{"formula": "Mg6ZnO7", "sg": "R-3m, #166", "xc": "DFT (PBE)", "unit cell dimension a [Å]": 3.017, "c-axis length [Å]": 51.69, "theoretical density [g cm⁻³]": 3.950, "mean nearest-neighbour distance [Å]": 2.128}
{"formula": "GaB3N4", "sg": "Imm2, #44", "case": "pressure: 3 GPa", "xc": "r²SCAN+rVV10", "unit cell dimension a [Å]": 2.638, "c-axis length [Å]": 4.733, "theoretical density [g cm⁻³]": 3.388, "mean nearest-neighbour distance [Å]": 1.498, "average distance from the Ga site to its 3 nearest neighbors [Å]": 1.701}
{"formula": "CdZn5O6", "sg": "P3m1, #156", "case": "+0.5% biaxial strain parallel to (0001)", "xc": "DFT (PBE)", "unit cell dimension a [Å]": 3.348, "c-axis length [Å]": 16.29, "theoretical density [g cm⁻³]": 5.622, "mean nearest-neighbour distance [Å]": 2.016, "minimum first-shell coordination distance d_min of Cd [Å]": 2.170, "distance from Cd to its farthest first-shell neighbor [Å]": 2.249}
{"formula": "Ni4SiGe3", "sg": "Pm", "case": "+2% biaxial strain in the (100) plane", "xc": "DFT (PBEsol)", "unit cell dimension a [Å]": 5.185, "b lattice parameter [Å]": 3.467, "c-axis length [Å]": 5.814, "theoretical density [g cm⁻³]": 7.640, "mean nearest-neighbour distance [Å]": 2.317, "minimum first-shell coordination distance d_min of Ge [Å]": 2.328}
{"formula": "AlB3N4", "sg": "C2/m, #12", "xc": "r²SCAN+D3(BJ)", "unit cell dimension a [Å]": 27.03, "b lattice parameter [Å]": 2.613, "c-axis length [Å]": 4.455, "theoretical density [g cm⁻³]": 2.448, "mean nearest-neighbour distance [Å]": 1.493, "lattice angle β of the conventional cell [deg]": 95.36}
{"formula": "Mo3ReS8", "sg": "Imm2", "xc": "PBE+D3(BJ)", "unit cell dimension a [Å]": 3.133, "b lattice parameter [Å]": 24.10, "c-axis length [Å]": 5.454, "theoretical density [g cm⁻³]": 5.891, "mean nearest-neighbour distance [Å]": 2.392, "minimum first-shell coordination distance d_min of Mo [Å]": 2.397}
{"formula": "Ge4SSe3", "sg": "Pm", "case": "at 1 GPa", "xc": "rev-vdW-DF2", "unit cell dimension a [Å]": 4.297, "b lattice parameter [Å]": 3.831, "c-axis length [Å]": 10.75, "theoretical density [g cm⁻³]": 5.250, "mean nearest-neighbour distance [Å]": 2.538, "minimum first-shell coordination distance d_min of Ge [Å]": 2.431}
{"formula": "L11 NiCu", "sg": "R-3m, #166", "case": "-2.4% biaxial strain parallel to (0001)", "xc": "DFT (PBEsol)", "unit cell dimension a [Å]": 2.418, "c-axis length [Å]": 12.43, "theoretical density [g cm⁻³]": 9.680, "mean nearest-neighbour distance [Å]": 2.418, "minimum first-shell coordination distance d_min of Ni [Å]": 2.418, "distance from Ni to its farthest first-shell neighbor [Å]": 2.497}
{"formula": "PbSrTi2O6", "sg": "P4/mmm", "xc": "DFT (PBE)", "unit cell dimension a [Å]": 3.951, "c-axis length [Å]": 7.909, "theoretical density [g cm⁻³]": 6.543, "mean nearest-neighbour distance [Å]": 2.134}
{"formula": "Ho2YNi9Zn6", "sg": "P6/mmm, #191", "xc": "DFT (PBE)", "unit cell dimension a [Å]": 8.835, "c-axis length [Å]": 3.927}
{"formula": "AuInSeTe", "sg": "P3m1, #156", "case": "pressure: 2 GPa", "xc": "DFT (PBE)", "unit cell dimension a [Å]": 4.416, "c-axis length [Å]": 7.168, "theoretical density [g cm⁻³]": 7.110, "mean nearest-neighbour distance [Å]": 2.648, "minimum first-shell coordination distance d_min of Te [Å]": 2.878, "distance from Te to its farthest first-shell neighbor [Å]": 2.962}
{"formula": "10H-zinc sulfide", "xc": "DFT (PBEsol)", "unit cell dimension a [Å]": 3.785, "c-axis length [Å]": 30.94, "theoretical density [g cm⁻³]": 4.215, "mean nearest-neighbour distance [Å]": 2.318, "minimum first-shell coordination distance d_min of S [Å]": 2.318, "distance from S to its farthest first-shell neighbor [Å]": 2.323, "experiment": "a = 3.824, c = 31.2 Å (wurtzite 10H); ZnS (α, hexagonal, P63mc): density = 3.98 g/cm³"}
{"formula": "In4ISe2S", "sg": "Cm, #8", "xc": "DFT (PBE)", "unit cell dimension a [Å]": 11.96, "b lattice parameter [Å]": 7.054, "c-axis length [Å]": 8.514, "theoretical density [g cm⁻³]": 4.934, "mean nearest-neighbour distance [Å]": 2.784, "lattice angle β of the conventional cell [deg]": 133.3}
{"formula": "wurtzite zinc selenide", "sg": "P6_3mc, #186", "xc": "DFT (PBEsol)", "unit cell dimension a [Å]": 3.976, "c-axis length [Å]": 6.534, "theoretical density [g cm⁻³]": 5.359, "mean nearest-neighbour distance [Å]": 2.439, "experiment": "a = 3.996 Å (wurtzite, 298 K, metastable phase), density = 5.266 g/cm³ (wurtzite)"}
{"formula": "AlTiTaO6", "sg": "P4_2nm, #102", "xc": "DFT (PBE)", "unit cell dimension a [Å]": 4.623, "c-axis length [Å]": 8.927, "theoretical density [g cm⁻³]": 6.124, "mean nearest-neighbour distance [Å]": 1.941}
{"formula": "Ti3Ta3C4Si2", "sg": "P3m1, #156", "xc": "DFT (PBEsol)", "unit cell dimension a [Å]": 3.093, "c-axis length [Å]": 17.68, "theoretical density [g cm⁻³]": 8.960, "mean nearest-neighbour distance [Å]": 2.229}
{"formula": "wurtzite indium antimonide", "case": "-1% biaxial strain parallel to (11-20)", "xc": "DFT (PBE)", "unit cell dimension a [Å]": 4.655, "c-axis length [Å]": 7.623, "theoretical density [g cm⁻³]": 5.445, "mean nearest-neighbour distance [Å]": 2.856, "minimum first-shell coordination distance d_min of Sb [Å]": 2.856, "distance from Sb to its farthest first-shell neighbor [Å]": 2.864, "experiment": "InSb (P63mc): a = 4.571, c = 7.522 Å (nanostructure, X-ray diffraction); unstrained InSb (zincblende, F-43m): density = 5.7751 g/cm³ (300 K)"}
{"formula": "YSc3InN5", "sg": "Cm, #8", "case": "-1% biaxial strain parallel to (010)", "xc": "DFT (PBEsol)", "unit cell dimension a [Å]": 10.67, "b lattice parameter [Å]": 3.274, "c-axis length [Å]": 7.850, "theoretical density [g cm⁻³]": 5.687, "mean nearest-neighbour distance [Å]": 2.231, "minimum first-shell coordination distance d_min of In [Å]": 2.239}
{"formula": "BN (boron nitride)", "case": "atomically thin sheet", "xc": "r2SCAN meta-GGA", "unit cell dimension a [Å]": 2.502, "mean nearest-neighbour distance [Å]": 1.444, "distance between the outermost atomic planes [Å]": 0.000}
{"formula": "Cu3Al", "sg": "P-3m1, #164", "case": "pressure: 2 GPa", "xc": "DFT-LDA", "unit cell dimension a [Å]": 2.588, "c-axis length [Å]": 8.018, "theoretical density [g cm⁻³]": 7.770, "mean nearest-neighbour distance [Å]": 2.489, "average distance from the Al site to its 12 nearest neighbors [Å]": 2.555}
{"formula": "CuCdS2", "sg": "P-4m2, #115", "case": "pressure: 2 GPa", "xc": "DFT (PBE)", "unit cell dimension a [Å]": 3.924, "c-axis length [Å]": 5.454, "theoretical density [g cm⁻³]": 4.747, "mean nearest-neighbour distance [Å]": 2.338, "minimum first-shell coordination distance d_min of Cu [Å]": 2.280, "distance from Cu to its farthest first-shell neighbor [Å]": 2.280}
{"formula": "VCr2AlO6", "sg": "R3", "xc": "DFT (PBE)", "remark": "not the ground state", "unit cell dimension a [Å]": 4.984, "c-axis length [Å]": 13.56, "theoretical density [g cm⁻³]": 4.745, "mean nearest-neighbour distance [Å]": 1.941, "minimum first-shell coordination distance d_min of Cr [Å]": 1.972, "distance from Cr to its farthest first-shell neighbor [Å]": 2.047}
{"formula": "Zn2As2O7", "sg": "C2/m", "xc": "DFT (PBE)", "unit cell dimension a [Å]": 6.776, "b lattice parameter [Å]": 8.612, "c-axis length [Å]": 4.875, "theoretical density [g cm⁻³]": 4.740, "mean nearest-neighbour distance [Å]": 1.775, "lattice angle β of the conventional cell [deg]": 104.8}
{"formula": "InAlPAs", "sg": "Cc, #9", "xc": "DFT (PBEsol)", "unit cell dimension a [Å]": 8.167, "b lattice parameter [Å]": 8.166, "c-axis length [Å]": 7.037, "theoretical density [g cm⁻³]": 4.288, "mean nearest-neighbour distance [Å]": 2.438, "lattice angle β of the conventional cell [deg]": 125.2}